| Crystal | Space group | Functional | Remark | TCW [K] | experimental value |
|---|---|---|---|---|---|
| tetragonal La4GeBi2 | I-42d | r2SCAN | - | 215 | - |
| tetragonal Nb5VRh2 | P-4m2 | r2SCAN | - | 16 | - |
| cubic Cu6CrO8 | Pm-3 | r2SCAN | - | -133 | - |
| cubic EuCd | Pm-3m | r2SCAN+U | - | -54 | Curie-Weiss temperature -3 K (CsCl type, sample with excess rare earth) |
| EuReH9 | P63/mmc | r2SCAN+U | - | -5.9 | - |
| tetragonal Cs4Ag3F10 | I4/mmm | r2SCAN | - | 59 | - |
| tetragonal SrFeIrAs2 | I-4m2 | r2SCAN | - | -825 | - |
| CaScSb | P4/nmm | r2SCAN | With all its spins parallel, the crystal lies 1.8 meV per spin above this order in r2SCAN+rVV10, which is far more than in the model. So its spins don't follow the model, and none of these values can be relied on | 143 | - |
| monoclinic Sr2EuI6 | C2/m | r2SCAN+U | - | 0.97 | - |
| LiEu2(CN2)I3 | Fd-3m | r2SCAN+U | - | 5.9 | - |
| monoclinic Bi2NiScO6 | Pc | r2SCAN | - | -53 | - |
| orthorhombic Zr4Co3Ni | Pmm2 | r2SCAN | - | 93 | - |
| FeRuO4 | P21/c | r2SCAN | - | -835 | - |
| Sr2LaFe2O7 | I4/mmm | r2SCAN | - | 365 | - |
| ZrMnGa | Imma | r2SCAN | - | -1010 | - |
| orthorhombic WCoRu | Ima2 | r2SCAN | - | 14 | - |
| trigonal EuZn2P2 | P-3m1 | r2SCAN+U | - | 31 | Curie-Weiss temperature 27.9 K (along c, from the magnetic susceptibility, on a single crystal) |
| hexagonal BaRhO3 | P6_3/mmc | r2SCAN | - | 77 | - |
| NbMn4Ru | F-43m | r2SCAN | With all its spins parallel, the crystal lies 215 meV per spin above this order in r2SCAN, which is far less than in the model. So its spins don't follow the model, and none of these values can be relied on | -2200 | - |
| tetragonal Nb2FeIn | P4/mmm | r2SCAN | - | -166 | - |
| tetragonal ScTiSb | P4/nmm | r2SCAN | The state that began with all its spins parallel has moments of quite other sizes, and lies 17 meV per spin above this order in r2SCAN, which is far more than in the model. So its spins don't follow the model, and none of these values can be relied on | 69 | - |
| tetragonal VCoRu2 | P4/mmm | r2SCAN | - | 192 | - |
| Cr2MnFeAl2 | P4mm | r2SCAN | - | -1340 | - |
| orthorhombic Mn3Ir | Pmmn | r2SCAN | - | -2200 | - |